First-principles data

compound  space group  system  expt.  method  atomic volume [Å³/atom]
TlTaS2  P-6m2  -  -  vdW-DF-cx  21.6
orthorhombic Li5NiN2  #47  -  -  r²SCAN  10.5
monoclinic PbP2N4  #8  -  -  r2SCAN+rVV10  12.8
tetragonal ThSiS  #139  -  -  r2SCAN+rVV10  21.7
hexagonal HgIn2Se2  #187  -  -  r²SCAN  32.4
trigonal WO3  #157  -  WO3 (P21/c): volume 13.22 Å³/atom (diffraction)  r2SCAN+U  15.1
CsNbWO6  Ima2  no spin  -  r²SCAN  15.7
orthorhombic Li3H2F  #71  -  -  r2SCAN+rVV10  8.0
NaBiCu2Cl6  R-3  -  -  r2SCAN+rVV10  24.2
rhombohedral WMo2Te6  #160  -  -  HSE06+D3  23.0
trigonal YSiCl  #164  -  -  r2SCAN+rVV10  22.8
orthorhombic HfNF  #59  -  -  r2SCAN+rVV10  12.9
cubic ThWN3  #221  -  -  r2SCAN+rVV10  12.5
MgPtIn  F-43m  -  -  r²SCAN  21.0
monoclinic SrGeI4  #11  -  -  r2SCAN+rVV10  40.2
monoclinic RbUO3Cl  #11  -  volume 20.88 Å³/atom (296 K, diffraction)  r²SCAN  21.2
cubic PbClF  #216  -  PbClF (P4/nmm): volume 20.31 Å³/atom (diffraction)  r²SCAN  23.4
orthorhombic RbCuO  #63  -  RbCuO (I4/m): volume 22.12 Å³/atom (diffraction)  r2SCAN+rVV10  22.9
tetragonal SrMg2As2  #139  -  -  r²SCAN  24.4
triclinic Rb2Ga12Se13  #1  -  -  r2SCAN+rVV10  29.9
V4AlGeC2  P-6m2  -  -  r²SCAN  11.8
rhombohedral EuTh2B6C3  #166  -  -  r²SCAN  12.4
orthorhombic Y2O3  #60  -  Y2O3 (Ia-3): volume 14.87 Å³/atom (diffraction)  r²SCAN  14.1
monoclinic SnO(SeO4)  #15  -  -  r2SCAN+rVV10  14.0